Benchmark for C4H4O2 (P-1)

Volume
- calculated, r2SCAN+rVV10: 9.58 Å³/atom
- calculated, rVV10: 9.791 Å³/atom
- calculated, r2SCAN+D3(BJ): 9.751 Å³/atom
- calculated, HSE06+D3: 10.18 Å³/atom
- experiment: 10.66 Å³/atom (190 K, diffraction)
- experiment: 9.67 Å³/atom (298 K, diffraction)
- experiment: 10.54 Å³/atom (154 K, diffraction)